{"formula": "C8H12N4", "sg": "No. 2", "xc": "PBEsol+D3", "remark": "doubtful", "average electron effective mass [m₀]": 4.45}
{"formula": "In2AlN2P", "sg": "P3m1", "xc": "PET-OMAD-S (machine-learned potential)", "C44 [GPa]": 29.47, "ν (Hill average)": 0.345, "empirically estimated Vickers hardness [GPa]": 5.666, "aggregate compressional wave velocity VP [km/s]": 5.510, "vt (polycrystal) [km/s]": 2.679, "Debye temperature derived from elastic moduli [K]": 350.6}
{"formula": "Pb7Se6Te", "sg": "No. 12", "xc": "mTASK", "remark": "doubtful", "average electron effective mass [m₀]": 0.19}
{"formula": "zinc-blende InSb", "sg": "F-43m", "case": "+1.6% biaxial strain in the (110) plane", "measured": "unstrained InSb (F-43m): volume 33.85 Å³/atom (diffraction)", "xc": "r²SCAN", "volume [Å³/atom]": 36.0}
{"formula": "Ag-Co-Ni compound AgCo4Ni3", "sg": "No. 156", "case": "ε_biax = -2.25% in the (0001) plane, all other strains zero", "xc": "GGA-PBEsol", "density of states within about 0.2 eV of the Fermi energy [states/eV per atom]": 0.983, "spin polarization near the Fermi level [%]": -65.58, "maximum local spin moment [μB]": 1.692, "total energy per atom referenced to zero strain [meV atom⁻¹]": 20.64, "mean biaxial stress (tension positive) [GPa]": -13.96}
{"formula": "FeCoNi4Zn2C2", "sg": "No. 139", "xc": "PET-OMat-S (machine-learned potential)", "volume [Å³/atom]": 10.5}
{"formula": "Mg5PdIn2", "sg": "I4/mmm", "case": "-0.5% biaxial strain in the (001) plane", "xc": "mBEEF", "remark": "doubtful", "density of states within about 0.2 eV of the Fermi energy [states/eV per atom]": 0.315}
{"formula": "V-Cr-Rh compound V2CrRh5", "sg": "No. 38", "case": "Amm2 atomic arrangement with 100% mixed pairs", "xc": "r2SCAN+rVV10", "remark": "not the ground state", "total magnetic moment per atom [μB/atom]": 0.32}
{"formula": "Ru3Si2B2", "sg": "No. 65", "xc": "PET-MAD-S 1.6 (machine-learned potential)", "heat of formation [eV per atom]": -0.30}
{"formula": "KSrAs (potassium strontium arsenide)", "sg": "No. 129", "case": "at the lattice parameters of KSrSb", "xc": "GGA-PBEsol", "strong-absorption onset (α = 10 μm⁻¹) [eV]": 1.720, "optical reflectivity at a wavelength of 589 nm [%]": 33.20, "real refractive index (589 nm)": 3.352, "extinction coefficient κ (λ = 589 nm)": 1.063, "real refractive index (193 nm)": 0.993, "extinction coefficient κ (λ = 193 nm)": 0.978}
{"formula": "nine-layer rhombohedral BaRuO3", "measured": "volume 13.78 Å³/atom (diffraction)", "xc": "r²SCAN", "volume [Å³/atom]": 13.7}
{"formula": "Mn-Cr-Ir compound MnCr4Ir4", "sg": "No. 44", "xc": "MACE-MPA-0 (machine-learned potential)", "remark": "not the ground state", "lowest q = 0 optical phonon frequency ν_opt (minus sign if imaginary) [cm^-1]": 74.24}
{"formula": "PbGeSeO6", "sg": "No. 149", "case": "ε_[0001] = +1.5%, uniaxial", "xc": "GGA-PBEsol", "volume [Å³/atom]": 12.9}
{"formula": "TaSn2S2Se4", "sg": "C2/m", "xc": "r2SCAN+rVV10", "density of states within about 0.2 eV of the Fermi energy [states/eV per atom]": 0.184}
{"formula": "Cr2Ga2SeS5", "sg": "Cm", "case": "spins ferromagnetic", "xc": "rev-vdW-DF2", "maximum local spin moment [μB]": 2.875}
{"formula": "Ca2W2N5 (calcium tungsten nitride)", "sg": "No. 12", "case": "at the lattice parameters of Sr2W2N5", "xc": "GGA-PBEsol", "density of states within about 0.2 eV of the Fermi energy [states/eV per atom]": 0.216}